According to r²SCAN+U, rhombohedral Gd6NpO12 (gadolinium neptunium oxide) in R-3 has a calculated bandgap of 2.57 eV.
At the DFT-HSE06 level, rhombohedral Rb3La3USe8 (rubidium lanthanum uranium selenide) in R-3m shows a calculated bandgap of 2.61 eV.
At the DFT-HSE06 level, tetragonal BaPt2O4 (barium platinum oxide) in I4_1/a shows a calculated bandgap of 0.00 eV.
At the r²SCAN+rVV10 level, monoclinic La6P2N in P2_1/c shows a calculated bandgap of 0.00 eV.
According to DFT-HSE06, hexagonal BaTiS3 in P63/mmc has a calculated bandgap of 0.14 eV. As measured, BaTiS3 (P63/mmc) has a band gap of 0.27 eV (lowest infrared absorption edge).
According to DFT-HSE06, rhombohedral Ag3MnSc3S8 (silver manganese scandium sulfide) in R-3m has a calculated bandgap of 0.74 eV.
According to r²SCAN+U, Ba3CeMn2O9 in P-3m1 has a calculated bandgap of 1.83 eV.
According to DFT-HSE06, trigonal Ra3In2MoO9 (radium indium molybdenum oxide) in P-3m1 has a calculated bandgap of 3.02 eV.
At the DFT-HSE06 level, monoclinic iron(II) disulfide in C2/m shows a calculated bandgap of 1.82 eV.
According to DFT-HSE06, EuMnO3 in Pnma has a calculated bandgap of 0.00 eV.
At the DFT-HSE06 level, orthorhombic ZrGeSe3S in Cmc2_1 shows a calculated bandgap of 1.27 eV.
At the DFT-HSE06 level, orthorhombic BaLu2Te4 (barium lutetium telluride) in Pnma shows a calculated bandgap of 1.33 eV.